Simulation summary

1. LuFe2O4 in R-3m: r²SCAN+U+rVV10 maximum local moment m_max 3.63 μB, magnetisation μ0M 0.00 T, magnitude of the spin polarisation P at the Fermi energy 0.0 %, ferromagnetic stabilization energy relative to the lowest competing magnetic order -13 meV per magnetic atom [expt.: net moment 0.414 μB/atom (a saturated moment, from the magnetisation)]
2. Ce₃TiP₅ in P6₃/mcm: PBE maximum local moment m_max 0.40 μB, magnetisation μ0M 0.10 T, magnitude of the spin polarisation P at the Fermi energy 71 %, ferromagnetic stabilization energy relative to the lowest competing magnetic order 8 meV per magnetic atom
3. EuPd2AuSb in P4/nmm: r²SCAN maximum local moment m_max 6.82 μB, magnetisation μ0M 0.75 T, magnitude of the spin polarisation P at the Fermi energy 46 %, ferromagnetic stabilization energy relative to the lowest competing magnetic order 3 meV per magnetic atom
4. Mn₂VBr₆ in P2/m: r²SCAN+rVV10 maximum local moment m_max 4.47 μB, magnetisation μ0M 0.36 T, ferromagnetic stabilization energy relative to the lowest competing magnetic order -14.3 meV per magnetic atom
5. CuAuF7 in Imma: PBE maximum local moment m_max 0.64 μB, magnetisation μ0M 0.00 T, ferromagnetic stabilization energy relative to the lowest competing magnetic order -18 meV per magnetic atom
6. ScTiGa in P6₃/mmc: PBE maximum local moment m_max 0.97 μB, magnetisation μ0M 0.00 T, magnitude of the spin polarisation P at the Fermi energy 0.0 %, ferromagnetic stabilization energy relative to the lowest competing magnetic order -5 meV per magnetic atom
7. K4WMoTc2O12 in I41/amd: r²SCAN+rVV10 maximum local moment m_max 1.31 μB, magnetisation μ0M 0.00 T, ferromagnetic stabilization energy relative to the lowest competing magnetic order -220 meV per magnetic atom
8. CrAsO₄ in P2₁/c: r²SCAN+U maximum local moment m_max 2.39 μB, magnetisation μ0M 0.00 T, ferromagnetic stabilization energy relative to the lowest competing magnetic order -13.5 meV per magnetic atom